Computed values

samarium oxide bromide [P4/nmm, #129] was studied in HSE06 (remark: 4f levels left out), where its calculated bandgap equals 5.53 eV.
C4 Cd3 N8 Tl2 [C2/m, #12] was studied in HSE06, where its calculated bandgap equals 2.36 eV.
Within r²SCAN, Al2 Be2 Ca1 P4 [P-3m1, #164] is found to have a calculated bandgap of 0.26 eV.
Within r²SCAN, Ba2 F6 Sr1 [P-62m, #189] is found to have a calculated bandgap of 7.02 eV.
LiBC4N4 [P-43m] was studied in HSE06, where its calculated bandgap equals 8.03 eV.
TlGeBr3 [Pnma] was studied in HSE06, where its calculated bandgap equals 2.93 eV.
Be4 Co3 Ni2 P1 [Cmmm, #65] was studied in r²SCAN, where its calculated bandgap equals 0.00 eV.
Within DD-r2SCANH with spin-orbit coupling, Ba2 N1 O3 Ta1 [Pnma, #62] is found to have a calculated bandgap of 4.90 eV.
Within r2SCAN+rVV10, Cs3 I9 Sn2 [R3m, #160] is found to have a calculated bandgap of 0.00 eV.
Within HSE06, Bi1 Cs4 H1 [Cmc21, #36] is found to have a calculated bandgap of 1.09 eV.
F3 Sr1 Tl1 [P21/m, #11] was studied in r²SCAN, where its calculated bandgap equals 4.18 eV.
Au1 Cs2 Li1 S2 [Cccm, #66] was studied in an optimally tuned hybrid with spin-orbit coupling, where its calculated bandgap equals 3.58 eV.
cubic potassium copper trifluoride was studied in HSE06, where its calculated bandgap equals 1.84 eV.
Within r²SCAN, Ca1 La2 Li3 Tl3 [Amm2, #38] is found to have a calculated bandgap of 0.00 eV.
Within DD-r2SCANH with spin-orbit coupling, Hg4O2BrF [P-1] is found to have a calculated bandgap of 2.73 eV.
LaCr2SiN [Cmcm] was studied in r²SCAN, where its calculated bandgap equals 0.00 eV.
Within r2SCAN+rVV10, Ba1 Ge1 Li2 S4 [I-42m, #121] is found to have a calculated bandgap of 2.52 eV. When it is measured, the band gap is 3.66 eV (powder).
Within HSE06, TiSnF8 [Pmn21] is found to have a calculated bandgap of 5.90 eV.
CsCr2F6 [Imma] was studied in r2SCAN+rVV10, where its calculated bandgap equals 0.00 eV.
Within r2SCANh, NiTa3S6 [P6322] is found to have a calculated bandgap of 0.00 eV. Experimentally, NiTa3S6 (P6322) has a band gap of 0 eV (metallic, no gap).
Cu1 K1 Pd1 S3 [C2/m, #12] was studied in r²SCAN, where its calculated bandgap equals 0.53 eV.
Within r²SCAN, Al1 C1 Nb1 Zr1 [P-3m1, #164] is found to have a calculated bandgap of 0.00 eV.
Within GW (G0W0@r2SCAN), Ag1 Li2 S4 V1 [P-42m, #111] is found to have a calculated bandgap of 2.99 eV.
Ba3 Co3 O8 [P21, #4] was studied in r2SCAN+U, where its calculated bandgap equals 1.22 eV.
CsRuO3 [P63/mmc] was studied in HSE06, where its calculated bandgap equals 2.66 eV.
Within PBE, B10 Ti3 V2 Zn4 [R3m, #160] is found to have a calculated bandgap of 0.00 eV.
Within PBEsol, rubidium tantalate [Amm2, #38] is found to have a calculated bandgap of 2.20 eV.
Within r2SCAN+rVV10, Cs2 Hg1 Sn1 [P-62m, #189] is found to have a calculated bandgap of 0.00 eV.
Within HSE06, thorium nitride bromide [P4/nmm, #129] is found to have a calculated bandgap of 3.62 eV.
Within r²SCAN, PbWO4 [I41/amd] is found to have a calculated bandgap of 4.02 eV. Experiment gives PbWO4 (scheelite, I41/a) a band gap of 3.9 eV.
Within HSE06, 1T-LiTiSe2 is found to have a calculated bandgap of 1.12 eV.
Within HSE06, Rh1 Te1 Y1 [Pnma, #62] is found to have a calculated bandgap of 0.00 eV.